tetragonal Br$_{3}$INp$_{4}$O$_{4}$ [I4mm] by PBEsol+SOC → maximum spin magnetic moment on a single atom 3.563 Bohr magnetons, magnitude of the largest atomic orbital magnetic moment 2.807 Bohr magnetons
hexagonal Al$_{3}$Ga$_{2}$NiZr$_{3}$ [P$\bar{6}$2m] by TM → calculated bandgap 0.00 eV
monoclinic MnO$_{4}$Pt [C2/m] by LAK (remark: doubtful: it includes the strain energy of another functional's geometry) → formation energy -1.30 eV atom⁻¹
β-SeSn by rev-vdW-DF2 → cell length a 4.264 Å, unit-cell parameter b 11.76 Å, unit-cell edge length c 4.273 Å, mass per unit volume 6.129 g/cm³, average nearest-neighbor distance 2.741 Å, minimum Sn–neighbor distance d$_{min}$ 2.741 Å [experiment: SeSn (orthorhombic, Pnma): density = 6.179 g/cm³ (300 K)]
tetragonal Al$_{3}$Co$_{4}$Cu [P4mm] by PET-OMat-S (machine-learned potential) → formation energy -0.18 eV atom⁻¹
orthorhombic Ca$_{2}$Ga$_{3}$PdPt$_{2}$Y [Amm2], at 3 GPa by r²SCAN+SOC → calculated bandgap 0.00 eV
triclinic C$_{34}$H$_{54}$Se$_{2}$ [P$\bar{1}$] by HISS → calculated bandgap 3.73 eV
Y2ZnSnO6 [C2/m], at 2.5 GPa by DFT-PBEsol → median energy of optical excitations 8.153 eV
rhombohedral Al$_{3}$AsB$_{4}$N$_{6}$ [R3m] by DFT-PBEsol → reflectivity R(λ = 589 nm) 11.10 %, refractive index at a wavelength of 589 nm 1.965, imaginary part of the refractive index at 589 nm 0.224, refractive index at a wavelength of 193 nm 2.761, imaginary part of the refractive index at 193 nm 1.177
CdI2-type Te$_{2}$Ti, +1% uniaxial strain along [11-20] by HSE06+D3(BJ) → atomic volume 24.6 Å³/atom [experiment: unstrained Te2Ti (P-3m1): volume = 26.76 Å³/atom (diffraction)]
TiRh2Al5 [Cm], on the lattice of TiNi2Al5 by TM → density of electronic states g(E) within roughly 0.2 eV on either side of the Fermi level 0.526 states/eV per atom
X2 phase O$_{5}$SiY$_{2}$, -2% biaxial strain in the (001) plane by DFT-PBEsol → energy difference ΔE with respect to the unstrained lattice 7.798 meV per atom, mean in-plane normal stress in the tension-positive convention -4.519 GPa
tetragonal LaMnSi [P4/nmm] by MACE-MPA-0 (machine-learned potential) → formation energy -0.54 eV atom⁻¹
orthorhombic HfO$_{2}$ [Pmn2$_{1}$], +2.25% shear strain between [100] and [010] by DFT-PBEsol → energy difference ΔE with respect to the unstrained lattice 1.602 meV per atom, shear stress 2.061 GPa
monoclinic Ge$_{5}$SeSnTe$_{5}$ [Cm], +1.5% uniaxial strain along [001] by DFT-PBEsol → atomic volume 26.4 Å³/atom
orthorhombic Te$_{3}$V [Cmcm], at 1 GPa by r²SCAN+D3(BJ) → atomic volume 24.0 Å³/atom
tetragonal F$_{14}$N$_{2}$Pd [I4/m], +4.5% biaxial strain in the (001) plane by rev-vdW-DF2 → energy difference ΔE with respect to the unstrained lattice 3.048 meV per atom, mean in-plane normal stress in the tension-positive convention 0.913 GPa
B2 CuZr, +3% uniaxial strain along [111] by MACE-MPA-0 (machine-learned potential) → lowest Γ-point phonon frequency excluding acoustic modes (imaginary reported as negative) 111.3 1/cm
monoclinic CuMg$_{8}$Pd$_{2}$Pt$_{4}$Zn [P2/m] by DFT (r2SCAN) → average Cu-site bond length (14 nearest neighbors) 2.899 Å
Magnéli phase O$_{17}$Ti$_{9}$, -2% biaxial strain in the (010) plane by hybrid DFT (HSE06) (remark: doubtful: the cell isn't fully relaxed) → calculated bandgap 0.00 eV
orthorhombic AgAuTa$_{3}$ [Fmm2], Fmm2 order by DFT (r2SCAN) → calculated bandgap 0.00 eV
Rb4NaH5 [R-3m] by PBEsol+D3 → calculated bandgap 2.69 eV
tetragonal Nb$_{2}$Se [P4/nmm], +1% biaxial strain in the (001) plane by DFT (LDA) → density of electronic states g(E) within roughly 0.2 eV on either side of the Fermi level 0.638 states/eV per atom
MnFeNi4Ga2 [P4/mmm] by DFT-PBEsol → lowest Γ-point phonon frequency excluding acoustic modes (imaginary reported as negative) 148.6 1/cm
rhombohedral Cr$_{6}$V$_{7}$ [R$\bar{3}$m] by DFT-PBEsol → density of electronic states g(E) within roughly 0.4 eV on either side of the Fermi level 1.021 states/eV per atom
tetragonal Pd$_{2}$PtV$_{3}$ [P4/mmm], +2.4% uniaxial strain along [110], other dimensions held by DFT-PBEsol → density of electronic states g(E) within roughly 0.2 eV on either side of the Fermi level 0.901 states/eV per atom, energy difference ΔE with respect to the unstrained lattice 8.036 meV per atom, uniaxial tensile stress (negative in compression) 7.523 GPa
tetragonal BrCl$_{6}$CsCuK [P4/nmm] by hybrid DFT (HSE06) → calculated bandgap 1.46 eV
tetragonal Co$_{2}$Ge$_{2}$Ni [P4/mbm] by PET-OMat-S (machine-learned potential) → atomic volume 12.4 Å³/atom
rhombohedral Br$_{6}$MgV [R$\bar{3}$] by OFR2 → density of electronic states g(E) within roughly 0.2 eV on either side of the Fermi level 0.544 states/eV per atom, spin polarization near the Fermi level 99.86 %, maximum spin magnetic moment on a single atom 1.279 Bohr magnetons
tetragonal CSe$_{2}$ [P4$_{2}$/mnm], at 1 GPa by DFT (LDA) → atomic volume 24.1 Å³/atom
orthorhombic Re$_{2}$U by DFT (LDA) → density of electronic states g(E) within roughly 0.4 eV on either side of the Fermi level 1.578 states/eV per atom
NaCl-type GaSb by SCAN → calculated bandgap 0.00 eV [experiment: GaSb (zincblende, F-43m): band gap = 0.67 eV (300 K)]